Computed values

| formula | symmetry | functional | computed smallest direct gap [eV] | lab value |
|---|---|---|---|---|
| Al3Ga2N5 | #44 | r²SCAN | 3.614 | Al3Ga2N5 (alloy, P63mc): band gap 5.0 eV (film, 10 K, band-edge photoluminescence peak) |